Task: estimate the DFT-PBE result for hexagonal CuO (space group No. 186).
Answer: volume 11.6 Å³ per atom
In the lab, CuO (C2/c) shows a volume of 10.13 Å³/atom (diffraction).